Computed values

zinc-blende ZnSe
functional: r2SCAN, at 300 K with vibrations
volume per atom: 22.9 Å³ per atom
experiment: volume 22.76 Å³/atom (diffraction)

ZrSnS3 (No. 62)
functional: PBE+D3
enthalpy of formation: -1.18 eV per atom

diopside (calcium magnesium metasilicate) (No. 15)
functional: rVV10
volume per atom: 11.2 Å³ per atom
experiment: volume 10.98 Å³/atom (diffraction)

CsCl-type nickel monoaluminide
functional: LAK
length of lattice vector a: 2.892 Å
experiment: a = 2.887 Å (B2)

Tl2TeBr6 (No. 128)
functional: r2SCAN
volume per atom: 33.9 Å³ per atom
experiment: volume 33.10 Å³/atom (diffraction)

pyrite-type manganese diselenide
functional: B3LYP
spin magnetic moment μ_S on the manganese atom: 4.48 μB
experiment: ordered moment 5 μB (pyrite, for Mn)

RhSn2 (No. 140)
functional: PET-MAD (a learned potential that was trained on r2SCAN), at its own relaxed structure and not DFT's
volume per atom: 19.7 Å³ per atom
experiment: volume 19.25 Å³/atom (diffraction)

Na3Li(SO4)2·6H2O (No. 161)
functional: revPBE+D3
volume per atom: 9.7 Å³ per atom

rhombohedral bismuth ferrite
functional: revPBE+D3
spin magnetic moment μ_S on the iron atom: 3.49 μB
experiment: ordered moment 3.75 μB (R3c, for Fe)

NiSO4·H2O (C2/c)
functional: optB86b-vdW
calculated E_g: 1.52 eV

Rh2O3 (rhodium(III) oxide) (No. 167), geometry: r2SCAN
functional: LC-ωPBE
calculated E_g: 8.35 eV
experiment: band gap 1.4 eV (I)

MgB4 (magnesium tetraboride) (No. 62)
functional: HSE06+D3
volume per atom: 8.6 Å³ per atom
experiment: volume 9.04 Å³/atom (diffraction)